trigonal Al2PAs (space group #156), 2 GPa by DD-PBE0 => theoretical energy gap 2.3 eV
tetragonal LiGaSe2 (space group #115) by DFT (r2SCAN) => theoretical energy gap 1.8 eV [experiment: LiGaSe2 (Pna21): band gap = 3.13 eV (295 K, optical transmittance)]
triclinic double perovskite Sr2MgMoO6 by WC => theoretical energy gap 2.2 eV [experiment: optical gap = 2.7 eV (at room temperature, from the onset of optical absorption)]
CaCuF6 (space group R-3), +1.6% biaxial strain in the (0001) plane, other dimensions held by r2SCAN+D3(BJ)-ATM => theoretical energy gap 0.0 eV
orthorhombic Mg2Cd5Te7 (space group #44) by DFT (LDA) => theoretical energy gap 1.0 eV
Pt3RhCu2Al6 (space group I4mm), -1% biaxial strain in the (001) plane by DFT-PBEsol => theoretical energy gap 0.0 eV
ScLaYAg (space group P4mm) by DFT-PBEsol => theoretical energy gap 0.0 eV
tetragonal BeTe (space group #136), +2% [110] uniaxial strain, lateral dimensions fixed by HISS+SOC => theoretical energy gap 2.6 eV [experiment: unstrained BeTe (zinc blende, F-43m): band gap = 2.8 eV (300 K, indirect, optical reflection)]
trigonal MgZn5Se6 (space group #156), cell parameters taken from MgZn5S6 by hybrid DFT (HSE06) => theoretical energy gap 3.2 eV
orthorhombic PdPtIn2 (space group #71) by hybrid DFT (HSE06) => theoretical energy gap 0.0 eV
tetragonal MgY2GeN4 (space group #121) by GW (G₀W₀@HSE06) => theoretical energy gap 2.4 eV
trigonal Nb2W4Mo3 (space group #164) by DFT (LDA) => theoretical energy gap 0.0 eV
ZnTe (space group Pnma) by HSEsol (remark: doubtful: the cell may not be fully relaxed) => theoretical energy gap 2.3 eV [experiment: ZnTe (cubic, F-43m): band gap = 2.26 eV (300 K)]
monoclinic Cs2SnZn2Te4 (space group #12) by HISS => theoretical energy gap 1.1 eV
Ru6ZnSi (space group P4/mmm), on the lattice of Fe6ZnSi by DFT (LDA) (remark: doubtful: it relaxed to a cell whose proportions differ from the given one's by over 8%) => theoretical energy gap 0.0 eV
monoclinic Ca4PCl5 (space group #12), cell parameters taken from Ca4PBr5 by hybrid DFT (HSE06) => theoretical energy gap 3.1 eV